Within GGA-PBEsol, rhombohedral TiZrNbN₂ [#160] is found to have a cell volume per atom of 12.4 Å³ per atom.

rhombohedral SrZrPI [#160] was studied in r2SCAN meta-GGA, where its cell volume per atom equals 27.6 Å³ per atom.

cubic Rh₂AgGe [#225] was studied in r2SCAN meta-GGA, where its cell volume per atom equals 14.5 Å³ per atom.

Within MACE-MPA-0 (machine-learned potential), cubic uranium arsenide (UAs) [#221] is found to have a cell volume per atom of 21.3 Å³ per atom. In the lab, UAs (Fm-3m) shows a volume of 23.96 Å³/atom (diffraction).

Within Stillinger-Weber (force field), trigonal Hg₄Zn₂S₃Te₃ [#156] (3 GPa) is found to have a cell volume per atom of 26.1 Å³ per atom.

Within CHGNet 0.3.0+D3(BJ) (machine-learned potential), orthorhombic C₂H₂N₂S₂ [#61] (1.5 GPa) (remark: doubtful: it relaxed to a cell whose proportions differ from the given one's by over 8%) is found to have a cell volume per atom of 11.2 Å³ per atom. Measurements on C2H2N2S2 (Pbca) at ambient pressure find a volume of 14.53 Å³/atom (296 K, diffraction).

trigonal InAl₅As₃P₃ [#156] (-1.5% [112̄0] uniaxial strain) was studied in GFN1-xTB (tight binding), where its cell volume per atom equals 22.2 Å³ per atom.

tetragonal Gd₂Ni₂In [#127] was studied in MACE-MPA-0 (machine-learned potential), where its cell volume per atom equals 20.6 Å³ per atom.

Within WC, B2 NiTi [#221] (16 GPa) is found to have a cell volume per atom of 12.2 Å³ per atom. Measurements on NiTi (P21/m) at ambient pressure find a volume of 13.73 Å³/atom (diffraction).

monoclinic Mg₅Sn₂ [#12] was studied in GAM, where its cell volume per atom equals 22.9 Å³ per atom.

tetragonal Ti₂CoAl₅ [#123] (4.5 GPa) was studied in PET-OMat-S (machine-learned potential), where its cell volume per atom equals 14.4 Å³ per atom.

Within MEAM (force field), tetragonal V₇Ni [#139] is found to have a cell volume per atom of 13.2 Å³ per atom.

Within HSE06 hybrid DFT, tetragonal MoAl₈ [#139] is found to have a cell volume per atom of 15.8 Å³ per atom.

cubic HfFe₅ [#216] (biaxial ε∥ = -1%, (001) plane) was studied in PET-OMat-S (machine-learned potential), where its cell volume per atom equals 12.8 Å³ per atom.

Within GAM, orthorhombic La₃LuBiSb₃ [#38] is found to have a cell volume per atom of 35.5 Å³ per atom.

tetragonal La₂TiN₂Te₂ [#139] was studied in GGA-PBEsol, where its cell volume per atom equals 20.4 Å³ per atom.

orthorhombic LaY₂RhPd₂Si₃ [#38] was studied in r2SCAN meta-GGA, where its cell volume per atom equals 19.1 Å³ per atom.

monoclinic C₁₄H₂₄N₂NiO₁₅P₄ [#15] (1.5 GPa) was studied in rVV10, where its cell volume per atom equals 8.9 Å³ per atom. In experiments on C14H24N2NiO15P4 (C2/c) at ambient pressure, the volume is 9.56 Å³/atom (293 K, diffraction).

Within SevenNet-l3i5 (machine-learned potential), monoclinic Sr₂ZrIrO₆ [#12] (4 GPa) is found to have a cell volume per atom of 13.2 Å³ per atom.

rhombohedral Ag₂HfTeO₆ [#146] was studied in GGA-PBEsol, where its cell volume per atom equals 13.6 Å³ per atom.

Within r2SCAN meta-GGA, tetragonal Cd₄Se₂STe [#121] is found to have a cell volume per atom of 29.5 Å³ per atom.

Within MS2, cubic TaCu [#221] is found to have a cell volume per atom of 14.5 Å³ per atom.

orthorhombic HfSnO₄ [#31] (+3% [001] uniaxial strain) was studied in PET-OMAD-S (machine-learned potential), where its cell volume per atom equals 12.4 Å³ per atom.

Within TM, hexagonal LuIrAl [#189] (biaxial ε∥ = -3.6%, (0001) plane) is found to have a cell volume per atom of 17.7 Å³ per atom.